When ordered Sr<sub>0.5</sub>Ba<sub>0.5</sub>PbS<sub>3</sub> (I-42m) (pressurized to 1 GPa) is calculated with r2SCAN, the computed bandgap energy is 0.0 eV.

We ran HSE03 on Zn2SnGeN4 (Pc) (-1.5% biaxial strain in the (010) plane) and found that its computed bandgap energy is 1.8 eV.

When beta-tridymite silica is calculated with PBEsol, the computed bandgap energy is 5.5 eV. As measured, SiO2 (P3221) has an optical gap of 8.5 eV (the onset of absorption, not the exciton's peak, at 80 K, by optical absorption, on a single crystal).

We ran HSE06@PBE on BiPN2Cl4 (Cm) and found that its computed bandgap energy is 2.1 eV.

We ran r2SCAN on Ag<sub>2</sub>CuLiSe<sub>2</sub> (P-6m2) and found that its computed bandgap energy is 0.0 eV.

We ran WC on Fe<sub>3</sub>GaN (Pm-3m) and found that its computed bandgap energy is 0.0 eV.

We ran PBEsol on Al<sub>2</sub>CNZr<sub>4</sub> (P-3m1) ((0001) plane strained biaxially by +2.4%) and found that its computed bandgap energy is 0.0 eV.

We ran PBEsol+D3 on AgAsAuK<sub>4</sub>Sb (Cm) ((001) plane strained biaxially by +0.75%) and found that its computed bandgap energy is 1.0 eV.

We ran PBE0+SOC on 3R-molybdenum ditelluride (R3m) and found that its computed bandgap energy is 1.8 eV. In experiments on MoTe2 (2H), the band gap is 1.0 eV (bulk, approximate value).

When ordered YIn<sub>0.5</sub>Ga<sub>0.5</sub>O<sub>3</sub> (P-6m2) is calculated with PBE0@PBE, the computed bandgap energy is 4.4 eV.

When ZnGeN<sub>2</sub> (zinc germanium nitride) (R3m) ((0001) plane strained biaxially by +1.6%) is calculated with PW91, the computed bandgap energy is 0.0 eV. Measurements on unstrained ZnGeN2 (Pna21) find a band gap of 3.3 eV (approximate value).

When ordered Cd<sub>0.5</sub>Hg<sub>0.5</sub>S<sub>0.5</sub>Se<sub>0.5</sub> (P3m1) is calculated with vdW-DF, the computed bandgap energy is 0.0 eV.